{"compound": "Pd4ScCa2Ge3", "space_group": "P-4m2", "method": "AM05", "theoretical band-gap energy [eV]": 0.0}
{"compound": "N", "space_group": "R-3c", "system": "at 0.5 GPa", "method": "HSE06+D3", "remark": "doubtful: the pseudopotential, basis or grid may have caused an error", "theoretical band-gap energy [eV]": 9.3, "experiment": "N2 (Pa-3): optical gap = 8.5 eV (film, 6 K, VUV absorption)"}
{"compound": "PbPtO3", "space_group": "Cmcm", "method": "HSE", "theoretical band-gap energy [eV]": 1.4}
{"compound": "InB5P3Sb3", "space_group": "P3m1", "method": "r²SCAN", "theoretical band-gap energy [eV]": 0.0}
{"compound": "monoclinic indium germanate", "system": "biaxially strained by -2.4% in the (100) plane", "method": "HSE", "theoretical band-gap energy [eV]": 4.0, "experiment": "unstrained In2Ge2O7 (C2/m): band gap = 4.43 eV"}
{"compound": "Co4FeZr", "space_group": "F-43m", "system": "-3.6% equibiaxial strain in (001), other strain components zero", "method": "GGA-PBEsol", "theoretical band-gap energy [eV]": 0.0}
{"compound": "Ni3S", "space_group": "C2/m", "method": "SOGGA", "theoretical band-gap energy [eV]": 0.0}
{"compound": "AlMgCuSe3", "space_group": "Cm", "system": "with the lattice vectors of CuCdAlSe3", "method": "B3LYP", "theoretical band-gap energy [eV]": 2.2}